DFT results

MACE-MPA-0 (machine-learned potential) run on InAlO3 (Pm-3m, cubic) finished: Hill-averaged shear modulus GH = 76.19 GPa, Young's modulus (Voigt–Reuss–Hill average) = 194.7 GPa, elastic stiffness c11 = 238.7 GPa, elastic stiffness c12 = 99.77 GPa, elastic stiffness c44 = 81.04 GPa, νH = 0.278
GGA-PBEsol run on lanthanum copper oxysulfide (P4/nmm, tetragonal) finished: mean atomic volume = 16.2 A^3/atom [lab value: volume 17.00 Å³/atom (diffraction)]
PBE+SOC run on rock-salt potassium fluoride finished: calculated band gap = 6.25 eV [lab value: band gap 10.7 eV (rocksalt)]
GGA-PBE run on TaAl (P4/mmm, tetragonal) (remark: without LO-TO splitting) finished: highest phonon wavenumber at q = 0 (without LO–TO splitting) = 296 cm^-1